rutile GeO2
functional: HSE12s
atomic volume: 9.1 A^3/atom
observed: volume = 9.23 Å³/atom (diffraction)